Simulation summary

LuCoGe3 in I4mm was studied in PBEsol, where its atomic volume equals 16.8 Å3/atom.
C6F8O4 in P-1 (at 3 GPa) was studied in r2SCAN+D3(BJ), where its atomic volume equals 10.2 Å3/atom.
Within rev-vdW-DF2, beta-SnS is found to have an atomic volume of 24.1 Å3/atom. In the lab, SnS (Pnma) shows a volume of 24.54 Å³/atom (diffraction).
Al6Ga2N6AsP in Cm (+2% [100] uniaxial strain) was studied in SOGGA, where its atomic volume equals 13.0 Å3/atom.
Cu8Co4Fe in C2/m (under an applied pressure of 8 GPa) was studied in r2SCAN, where its atomic volume equals 10.9 Å3/atom.
Within PET-OMat-S (machine-learned potential), AlNi4Nb in F-43m is found to have an atomic volume of 12.5 Å3/atom.
Within r2SCAN, Ruddlesden–Popper V2Sr3O7 in I4/mmm (under an applied pressure of 1.5 GPa) is found to have an atomic volume of 12.3 Å3/atom.
Within PBEsol, AlY6N7 in I4/mmm is found to have an atomic volume of 13.7 Å3/atom.